We ran GGA-PBEsol on MoW2Ta (space group #216) and found that its bulk modulus is 285 GPa.
When NbAs (space group P-6m2) is calculated with GGA-PBEsol, the bulk modulus is 175 GPa. When NbAs (tetragonal, I41md) is measured, the bulk modulus is 179.6 GPa (powder, 300 K, high-pressure XRD).
When ordered Hf0.5Ti0.5C (space group #123) is calculated with GGA-PBEsol, the bulk modulus is 252 GPa.
When CuAu-type BiNa is calculated with GGA-PBEsol, the bulk modulus is 32 GPa.
When HfTaC (space group P3m1) is calculated with PET-MAD-S 1.6 (machine-learned potential) (remark: doubtful: the cell is unstable against strain in DFT), the bulk modulus is 191 GPa.
When cubic zinc(II) sulfide is calculated with PET-OMAD-S (machine-learned potential), the bulk modulus is 76 GPa. Experimentally, it has a bulk modulus of 77.1 GPa (sphalerite, 298 K, adiabatic, from single-crystal constants).
When ordered InP0.75As0.25 (space group #215) is calculated with PET-OMAD-S (machine-learned potential), the bulk modulus is 62 GPa.
When ordered Mg0.5Zn0.5O (space group #115) ((100) in-plane biaxial strain of +2%) is calculated with GGA-PBEsol, the bulk modulus is 120 GPa.
When AlBNAs (space group #160) is calculated with GGA-PBEsol, the bulk modulus is 153 GPa.
We ran PET-OMAD-S (machine-learned potential) on Co2YSi2 (space group #139) and found that its bulk modulus is 149 GPa.
When KAg3Br4 (space group Pm-3m) is calculated with GGA-PBEsol, the bulk modulus is 39 GPa.
When ZrCo2Si2 (space group Fmmm) is calculated with PET-OMAD-S (machine-learned potential), the bulk modulus is 182 GPa.
We ran GGA-PBEsol on MoWB (space group #156) and found that its bulk modulus is 287 GPa.
When Nb3TiC4 (space group #221) is calculated with GGA-PBEsol, the bulk modulus is 311 GPa.
We ran LDA on Al2ScN3 (space group #119) and found that its bulk modulus is 188 GPa.
We ran MACE-MPA-0 (machine-learned potential) on Ta2VWC2 (space group P3m1) and found that its bulk modulus is 285 GPa.